DFT results

Formula	Space group	System	measured	Theory	Remark	Result
MgO$_{3}$Si post-perovskite	-	Ni incorporated on the Si sublattice, 1/6 substitution	undoped MgO3Si (enstatite, Pbca): band gap 8.8 eV (300 K, normal-incidence specular reflectance)	DD-RSH-CAM	doubtful	calculated widest gap near the Fermi level 4.830 eV
S$_{8}$V$_{5}$	C2/m	-	ordered moment 1.5 μB (for V, neutron diffraction)	optPBE-vdW	-	largest spin moment on one atom 1.631 μB
Cu$_{2}$InSc$_{2}$(100)	P4/mbm	14.3 Å thick layer	-	r²SCAN+SOC	-	work function 3.4 eV
AsSr(100)	Immm	11.4 Å thick layer	-	r2SCAN	-	mean distance to the nearest neighbour 2.780 Å; distance between the film's outermost nuclei 9.193 Å; shortest distance between two atoms 2.453 Å
K2AgCuF6	I4/mmm	neutral K vacancy, 30-atom cell, from the pure elements	-	r2SCAN	-	defect formation energy 5.0 eV
KSbZn(11-20)	P-6m2	6.7 Å thick layer	-	r²SCAN+SOC	-	electron affinity 2.9 eV
Ti₂CrIr	P4/mmm, no. 123	-	-	optPBE-vdW	-	volume 14 Å³ per atom
Zr4Co7Ge6	Im-3m	neutral Ge-on-Co antisite (6-fold site), 34-atom cell	-	PBEsol	-	density of states within about 0.4 eV of the Fermi level 0.720 states/eV per atom
CsTaSBr4	C2	(100) surface, 16.9 Å film	-	SCAN+rVV10	-	calculated band gap 2.3 eV
Na$_{3}$NbSe$_{4}$(001)	I-43m	7.4 Å thick layer	-	HSE06	-	electron affinity 4.1 eV
Ca$_{2}$Pd$_{6}$Si(0001)	R-3m	20.2 Å thick layer	-	HSE06	doubtful: it includes the strain energy of another functional's geometry	surface energy 1.2 J/m²
A-type O$_{3}$Y$_{2}$(10-11)	-	5.5 Å thick layer	bulk O3Y2 (cubic bixbyite, Ia-3): optical gap 5.71 eV (powder, diffuse reflectance)	r2SCAN	-	calculated band gap 1.6 eV
FrTlCl3	Fm-3m	(110) surface, 15.6 Å film	-	r2SCAN	-	ionization potential 6.3 eV
NbSbTi(100)	I4mm	5.3 Å thick layer	-	r2SCAN	-	surface energy 1.8 J/m²
GeLa$_{2}$NiO$_{6}$	C2/m	neutral Ni on the La site, periodic cell with 30 atoms	-	r2SCAN	not the ground state	mean outward shift of the defect site's first shell of neighbours -0.177 Å; largest shift of a host atom 0.257 Å
Co$_{6}$Cu$_{3}$Ni	P3m1	-	-	HISS	-	density of states within about 0.4 eV of the Fermi level 0.273 states/eV per atom; spin polarisation near the Fermi level -17.04 %; largest spin moment on one atom 2.175 μB
NbTa$_{4}$W$_{11}$	P-4m2	Hf incorporated on the W sublattice (site 2 of 7), 9.09% Hf substitution	-	r2SCAN	-	density of states within about 0.4 eV of the Fermi level 0.615 states/eV per atom
ordered Hf$_{0.8}$Zr$_{0.2}$Fe	P4/mmm	-	-	MACE-MPA-0 (machine-learned potential)	-	bulk modulus 145 GPa
BiLuO$_{3}$(11-20)	R3c	11.8 Å thick layer	-	HISS	-	calculated smallest direct gap 4.327 eV
Bi$_{3}$SbSc$_{2}$Te$_{9}$	Cm	Zr incorporated on the Bi sublattice (site 1 of 3), 11.1% Zr substitution	-	HSE06+D3(BJ)	-	calculated gap between filled and empty levels 0.848 eV; net spin moment of the cell 1 μB; largest spin moment on one atom 0.554 μB
GaTi$_{6}$Zn	P4/mmm	neutral vacancy on the Ti sublattice (next to 2 Ga, 8 Ti and 2 Zn), 32-atom simulation cell, with respect to the elemental phases	-	HSE06	doubtful: it includes the strain energy of another functional's geometry	defect formation energy 2.1 eV
Y2PtSi	-	(001) film, about 7 Å thick (on the ordered crystal's own axes), with La for the outermost Y	-	r2SCAN	-	work function 2.0 eV
B1 HfN	-	Cd incorporated on the Hf sublattice, 12.5% Cd substitution	-	HSE06	-	density of states within about 0.4 eV of the Fermi level 0.236 states/eV per atom
FeMnS$_{3}$(110)	P2$_{1}$/m	11.2 Å thick layer	-	HSE06	-	net moment 0.8 μB per atom
Co$_{3}$Mn$_{2}$Ta	Cmmm	-	-	PBEsol	-	longitudinal speed of sound in a polycrystal 5.644 km/s; transverse speed of sound in a polycrystal 3.021 km/s; elastic Debye temperature 436.0 K
CSi$_{7}$Sn$_{8}$	P1	-	-	PBEsol	-	density of states within about 0.4 eV of the Fermi level 0.187 states/eV per atom
OSiSr$_{3}$(100)	Pnma	14.1 Å thick layer	-	r²SCAN+rVV10	-	surface energy 0.8 J/m²
CaV2O5	Pmmn	Cr substituting for V, 1 in 8	-	r²SCAN+rVV10	not the ground state; doubtful: it includes the strain energy of another functional's geometry	substitution energy 2.1 eV
CdLa$_{3}$Li$_{2}$Pd$_{3}$	Amm2	-	-	OFR2	doubtful: it includes the strain energy of another functional's geometry	energy of formation -0.6 eV per atom
HSSc(11-20)	P-6m2	5.2 Å thick layer	-	HSE03	doubtful: it includes the strain energy of another functional's geometry	surface energy 1.3 J/m²
HgVO3	P-1	-	-	r²SCAN+D3(BJ)	-	bulk modulus 52 GPa
beta-InSe	-	Rh incorporated on the Se sublattice, 1/16 substitution	-	MACE-MPA-0 (machine-learned potential)	doubtful: it includes the strain energy of another functional's geometry	substitution energy 2.9 eV